Computed values

| crystal | symmetry | system | measured | method | remark | result |
|---|---|---|---|---|---|---|
| Pb2CdSeTe2 | P-3m1 | - | - | GGA-PBE | - | Hill shear modulus 17.35 GPa; VRH-averaged elastic modulus E 45.99 GPa; elastic tensor component C11 67.12 GPa; elastic tensor component C12 32.70 GPa; elastic tensor component C13 33.24 GPa |
| ordered W0.5Mo0.5O3 | P4/mmm | - | - | r²SCAN | - | calculated band gap E_g 0.2 eV |
| HfZr3AlN3 | P-6m2 | - | - | PET-OMAD-S (machine-learned potential) | - | Hill shear modulus 111.4 GPa; VRH-averaged elastic modulus E 275.7 GPa; elastic tensor component C11 318.7 GPa; elastic tensor component C12 103.3 GPa; elastic tensor component C13 111.0 GPa; elastic tensor component C33 291.0 GPa |
| Mg2PtPb | P6_3/mmc | - | - | GGA-PBEsol | - | cell volume per atom 20 A^3/atom |
| ordered Mg0.5Zn0.5O | P3m1 | +2% isotropic strain within the (0001) plane | - | revPBE | - | orientationally averaged effective hole mass (harmonic average) 0.750 m_e; elastic strain energy 5.038 meV/atom; average in-plane stress (tensile positive) 2.884 GPa |
| VOBr | - | sheet | - | r²SCAN+rVV10 | - | magnetization M 0.7 Bohr magnetons per atom |
| CsKFe4As4 | Cmmm | -0.75% [100] uniaxial strain | - | MACE-MPA-0 (machine-learned potential) | - | cell volume per atom 21 A^3/atom |
| Rb2FCl | Pma2 | -1.5% [100] uniaxial strain | - | GGA-PBE | doubtful | orientationally averaged effective hole mass (harmonic average) 8.726 m_e |
| Sr2TiMoS6 | I4/m | - | - | LAK | - | calculated band gap E_g 0.0 eV |
| AlWCP | P3m1 | - | - | r²SCAN | - | DOS within ~0.2 eV of E_F 0.514 states/eV per atom; mean Fermi velocity ⟨v_F⟩ 5.966 10⁵ m/s |
| sodium niobium oxide (NaNbO3) | Amm2 | - | NaNbO3 (Pbcm): optical gap = 3.5 eV (at an unstated temperature, by electron energy-loss spectroscopy, on a polycrystal) | GGA-PBEsol | - | calculated band gap E_g 2.0 eV |
| wurtzite zinc sulphide | P6_3mc | - | band gap = 3.91 eV (2H, 2 K, gap at Gamma) | PBE+D3(BJ) | - | calculated minimum direct band gap 2.177 eV |
| In3ScAl2N6 | P31m | -0.8% [11-20] uniaxial strain | - | AM05 | - | cell volume per atom 14 A^3/atom |
| Li2TaNbO6 | R3 | - | - | HSE | - | calculated band gap E_g 5.0 eV |
| SrCaRu2O6 | I-42m | under 12 GPa | - | GGA-PBEsol | - | magnetization M 0.2 Bohr magnetons per atom |
| TiTaNbCo9 | P4mm | +2% equibiaxial strain in (001), other strain components zero | - | GGA-PBE | - | nearest-neighbor distance averaged over all atoms 2.569 Å; shortest Co–neighbor distance in the first coordination shell 2.554 Å; maximum first-shell Co–neighbour separation r_max 2.607 Å |